First-principles data

crystal & space group & case & method & remark & result & expt. \\
\hline
rhombohedral intermetallic Ti$_{3}$Pd$_{4}$ & R-3, rhombohedral & Co substitutional on Pd (8-fold site), 1 in 16 & HSE06 & - & DOS near E$_{F}$ (about ±0.4 eV) 0.592 states/eV per atom & - \\
orthorhombic Ca$_{2}$LaTaN$_{4}$ (calcium lanthanum tantalum nitride) & Pmn2$_{1}$, orthorhombic & - & vdW-DF-cx & - & calculated maximum gap around the Fermi energy 2.174 eV; calculated occupied-unoccupied gap 2.174 eV & - \\
rhombohedral BaSb$_{2}$AlGaO$_{7}$ & R3, rhombohedral & - & SevenNet-0 (machine-learned potential) & - & Hill-averaged shear modulus G$_{H}$ 17.96 GPa; Hill Young's modulus E$_{H}$ 48.41 GPa; highest phonon frequency at q = 0 for the cell used in the calculation 887.2 cm^-1; excess enthalpy over a mechanical mixture of R32 BaSb$_{2}$Al$_{2}$O$_{7}$ and R32 BaSb$_{2}$Ga$_{2}$O$_{7}$ -0.352 meV per atom; VRH Poisson's ratio 0.348; v$_{L}$ (polycrystal) 4.146 km s⁻¹ & - \\
SrCuSn2 & Cmcm & - & SOGGA & doubtful: it includes the strain energy of another functional's geometry & heat of formation -0.48 eV atom⁻¹ & - \\
Zr2In9 & P-3 & neutral In vacancy (11-fold site), 33-atom cell, In-rich & LDA & doubtful: it includes the strain energy of another functional's geometry & formation enthalpy 0.76 eV & - \\
tetragonal Cd$_{3}$Zn$_{2}$Te$_{5}$ (cadmium zinc telluride) & I-4m2, tetragonal & neutral Zn-on-Te antisite defect (site 3 of 3), 30-atom cell, from the pure elements & PET-OMat-S (machine-learned potential) & - & formation enthalpy 2.85 eV & - \\
Ta2WVS8 & #187 & bismuth incorporated on the sulfur sublattice (site 4 of 4), 1 of 24 replaced & LDA & doubtful & net magnetic moment of the simulation cell (spin only) 1.702 Bohr magnetons & - \\
monoclinic TaO$_{2}$ (tantalum dioxide) & P2$_{1}$/c, monoclinic & - & r2SCAN+D3(BJ)-ATM & - & atomic volume 11.6 A^3/atom & TaO2 (I41/a): volume 11.31 Å³/atom (diffraction) \\
triclinic Cd$_{2}$Hg$_{4}$Se$_{3}$S$_{3}$ & P1, triclinic & - & r2SCAN & - & mass per unit volume 6.816 g cm⁻³; average nearest-neighbor distance ⟨d$_{NN}$⟩ 2.583 Å; cell parameter a 7.401 Å; lattice parameter b 7.402 Å; cell length c 7.409 Å; average distance d$_{avg}$ from Se to the 4 nearest atoms 2.665 Å & - \\
tetragonal Ti$_{2}$TaNbC$_{4}$ (titanium tantalum niobium carbide) & P4mm, tetragonal & Sc substitutional on Ti (site 1 of 2), 1 in 8 & PET-MAD-S 1.6 (machine-learned potential) & - & substitution energy 0.55 eV & - \\
tetragonal Ba$_{2}$ZrCrO$_{6}$ (barium zirconium chromium oxide) & I4/mmm, tetragonal & - & PBEsol & - & DOS near E$_{F}$ (about ±0.4 eV) 0.313 states/eV per atom; spin polarization around the Fermi energy 99.91 %; maximum local spin moment 1.694 Bohr magnetons & - \\
galena (lead sulfide) & - & - & rev-vdW-DF2 & - & calculated maximum gap around the Fermi energy 0.393 eV; calculated occupied-unoccupied gap 0.393 eV & band gap 0.41 eV (direct) \\
orthorhombic CrOCl (chromium(III) oxychloride) & Pmmn, orthorhombic & atomically thin sheet, 2 layers & r2SCAN+rVV10 & - & conduction band minimum below the vacuum level 4.95 eV & - \\
(100)-oriented tetragonal intermetallic LaAu$_{2}$Zn$_{2}$ surface & I4/mmm, tetragonal & 6.1 Å film & r2SCAN & - & calculated bandgap 0.00 eV & - \\
monoclinic Ba$_{4}$Bi$_{2}$O (barium bismuth oxide) & P2$_{1}$/m, monoclinic & neutral missing Ba atom (site 3 of 3), 28-atom cell & DD-PBE0 & doubtful: a hybrid seldom loses a moment, so this one has probably kept a false state from its start & calculated maximum gap around the Fermi energy 0.580 eV; net magnetic moment of the simulation cell (spin only) 0.000 Bohr magnetons; maximum local spin moment 0.255 Bohr magnetons & - \\
tetragonal intermetallic Au$_{5}$AgGa & P4/mmm, tetragonal & neutral missing Au atom (12-fold site), 28-atom cell & HSE06 & - & DOS near E$_{F}$ (about ±0.4 eV) 0.266 states/eV per atom & - \\